First-principles data

Crystal	Space group	Case	Method	Result	experiment
PdAl35N36	P3m1	-	r²SCAN	mean atomic volume 10.5 Å³ per atom	-
MgAl2Te2S2	R-3m	-	HSE06+D3	calculated band gap E_g 2.97 eV	-
Pb16Ti15TcO48	I4mm	-	r²SCAN	formation energy from the elements -2.47 eV atom⁻¹	-
SrMg7Zn24O32	P1	-	r2SCANh	magnetic moment per atom 0.00 μB/atom	-
CsPt2Se3	R-3m	-	DD-r2SCANH with spin-orbit coupling	DD-r2SCANH minimum direct gap minus fundamental gap 0.00 eV	-
ruarsite (RuAsS)	P21/c	neutral V_As center	r²SCAN	change in net magnetic moment per vacancy 0.94 μ_B	-
(0001) Ti10GeSb6 surface	P-31m	-	r²SCAN	surface energy per unit area 1.19 J m⁻²	-
Ag2ZnGeTe4	I-4	-	HSE	calculated min. direct gap 0.92 eV; calculated band gap in the presence of spin-orbit coupling 0.69 eV; ρ 5.83 g/cm3; decomposition energy ΔE_d (compound minus competing phases) -14 meV/atom	-
BaPd2S4	P21/m	-	DD-r2SCANH with spin-orbit coupling	DD-r2SCANH minimum direct gap minus fundamental gap 0.18 eV	-
PtO2	Pa-3	-	r²SCAN	incompressibility 289 GPa	bulk modulus = 314 GPa
LiTeBr4	Cccm	no spin	r2SCAN+rVV10	mean atomic volume 29.1 Å³ per atom	-
MnVO4	C2/c	neutral Vac_Mn center	r2SCAN+U	change in net magnetic moment per vacancy 5 μ_B	-
(0001) MnPtAl surface	P63/mmc	-	r²SCAN	E_vac − E_F 3.79 eV	-
Zr3N	R-3c	-	r2SCAN-L	ρ 6.55 g/cm3; DOS(E_F) 0.84 per eV per atom	-
YPtAs	P63/mmc	-	r2SCAN+rVV10	formation energy from the elements -1.38 eV atom⁻¹	-
Ca2Rh2As	Fdd2	-	r2SCAN+rVV10	elongation of the Wulff polyhedron 1.05; flatness of the equilibrium crystal habit 1.139; dominant facet family's share of the equilibrium crystal shape (ECS) area 34 %; mean specific surface energy of the Wulff polyhedron 1.30 J m⁻²; formation energy of a 5 nm nanoparticle -0.601 eV atom⁻¹; Wulff shape sphericity Ψ 0.96	-